First-principles data

alpha-elemental tin in Fd-3m
functional: RPBE
calculated band gap: 0.0 eV
lab value: band gap = 0.0 eV (α, 300 K)

AlN2Sc in P4/mmm, +3% [100]/[001] shear strain
functional: DFT (r2SCAN)
mean electron mass: 0.28 m_e

Ga7N4P3 in R3m, uniaxial [0001] strain of +3%
functional: DFT-PBEsol
energy relative to the unstrained cell: 8.808 meV/atom
uniaxial stress, positive in tension: 6.396 GPa

AgHO6P2 in R32
functional: DFT-PBEsol
remark: doubtful
density of states within about 0.2 eV of the Fermi level: 0.104 states/eV per atom

Ge4NiPd2Pt in Pm, (001) biaxial strain, ε∥ = +1%, ε⊥ = 0
functional: DFT-PBE
mean distance to the nearest neighbour: 2.479 Å
shortest distance from Pd to its first shell of neighbours: 2.450 Å
longest distance from Pd to its first shell of neighbours: 3.013 Å

MgO8Tc4 in R-3m
functional: DFT-PBEsol
density: 6.397 g/cm³
mean distance to the nearest neighbour: 2.044 Å
lattice constant a: 5.420 Å
lattice constant c: 16.65 Å
mean distance from the Tc site to its 6 nearest neighbours: 2.047 Å

Co2FePd2 in I4/mmm
functional: RPBE
density of states within about 0.2 eV of the Fermi level: 0.826 states/eV per atom
spin polarisation near the Fermi level: -68.76 %
largest spin moment on one atom: 2.772 μB

Hg8S4SeTe3 in P3m1
functional: PET-OMat-S (machine-learned potential)
shear modulus (Hill average): 12.62 GPa
Young's modulus (Hill average): 34.27 GPa
elastic constant C11: 57.16 GPa
elastic constant C12: 33.23 GPa
elastic constant C13: 28.13 GPa
elastic constant C33: 69.14 GPa

Mg3BiPAs2 in P-6m2, at 1.5 GPa
functional: DFT (r2SCAN)
remark: without LO-TO splitting
top optical phonon: 445 cm-1

Fe3Mn3Sn2 in P-6m2, under biaxial strain of +1.5% in the (0001) plane
functional: DFT (r2SCAN)
density of states within about 0.2 eV of the Fermi level: 0.821 states/eV per atom
spin polarisation near the Fermi level: -44.46 %
largest spin moment on one atom: 3.252 μB

HfN in Fm-3m, on the lattice of TiN
functional: BLYP
density of states within about 0.2 eV of the Fermi level: 0.258 states/eV per atom
mean Fermi velocity: 12.30 10⁵ m/s

α-AgF2 in Pbca, +1% biaxial strain in the (001) plane
functional: optB88-vdW
calculated band gap: 0.0 eV
lab value: unstrained AgF2 (alpha-AgF2, Pbca): band gap = 2.2 eV (ceramic, spectroscopic ellipsometry)

dicesium telluride in P6_3/mmc
functional: DFT-PBEsol
shear modulus (Hill average): 6.63 GPa
Young's modulus (Hill average): 17.14 GPa
elastic constant C11: 27.56 GPa
elastic constant C12: 18.23 GPa
elastic constant C13: 4.26 GPa

β-hafnium nitride iodide
functional: MACE-MPA-0+D3(BJ) (machine-learned potential)
lowest optical phonon at the zone centre (negative if imaginary): 58.68 cm⁻¹

α-LiAlO2 in R-3m, -1.5% uniaxial strain along [0001]
functional: DFT-PBE
lowest optical phonon at the zone centre (negative if imaginary): 253.4 cm⁻¹
mean electronic relative permittivity: 3.103

Ga2SeTe in R3m, (0001) biaxial strain, ε∥ = -1.5%, ε⊥ = 0
functional: PBE+D3(BJ)
energy relative to the unstrained cell: 4.397 meV/atom
mean in-plane stress, positive in tension: -1.640 GPa

LaCu2InO4 in C2/m, +2% biaxial strain in the (001) plane, other dimensions held
functional: SevenNet-0 (machine-learned potential)
remark: without LO-TO splitting
top optical phonon: 608 cm-1

Co10Fe3Pt in P3m1, under biaxial strain of +2% in the (0001) plane
functional: DFT (r2SCAN)
net moment: 1.9 μB/atom

Li2Ag4Se3 in P-3m1
functional: PBE+D3(BJ)
density: 6.731 g/cm³
mean distance to the nearest neighbour: 2.649 Å
lattice constant a: 4.127 Å
lattice constant c: 11.41 Å
mean distance from the Se site to its 6 nearest neighbours: 2.650 Å

S2Se2SnTa, ultrathin sheet
functional: WC
density of states within about 0.2 eV of the Fermi level: 0.413 states/eV per atom

CdHg4SnSr2 in R-3m
functional: DFT-PBEsol
energy of formation: -0.4 eV/atom

CdHgTe2 in P3m1, +1% biaxial strain in the (0001) plane
functional: PET-MAD-S 1.6+D3(BJ) (machine-learned potential)
energy relative to the unstrained cell: 1.595 meV/atom
mean in-plane stress, positive in tension: 0.728 GPa

CdMg3S3Se in Amm2
functional: hybrid DFT (HSE06)
calculated smallest direct gap: 2.889 eV

caesium tetrabromozincate in Pnma, uniaxial [010] strain of +1.5%
functional: DFT-PBE
hole mass (harmonic mean over directions): 1.292 m_e
energy relative to the unstrained cell: 0.286 meV/atom
uniaxial stress, positive in tension: 0.179 GPa

CrO6VW in P-42_1m, under biaxial strain of +2.4% in the (001) plane
functional: DFT-PBEsol
net moment: 0.5 μB/atom

Si8TaW3 in Pmmm, under biaxial strain of +1% in the (001) plane
functional: DFT-PBEsol
calculated band gap: 0.0 eV

S2SnZn in P4mm
functional: rev-vdW-DF2
lowest optical phonon at the zone centre (negative if imaginary): 63.02 cm⁻¹

N3Ti2Zr in C2/c
functional: PET-OMat-S (machine-learned potential)
bulk modulus: 245 GPa

SnTe4Zr, ultrathin sheet, in-plane εxx = εyy = +1%
functional: DFT-PBE
remark: doubtful
density of states within about 0.2 eV of the Fermi level: 0.353 states/eV per atom

Er4In7V4 in I4/mmm
functional: DFT-PBE
lattice constant a: 15.27 Å
lattice constant c: 5.922 Å

Ta2VC3 in C2/m, C2/m order
functional: SCAN
remark: doubtful: it includes the strain energy of another functional's geometry
energy of formation: -0.6 eV/atom

BiHf2NaO6 in R3
functional: DFT (r2SCAN)
hole mass (harmonic mean over directions): 2.891 m_e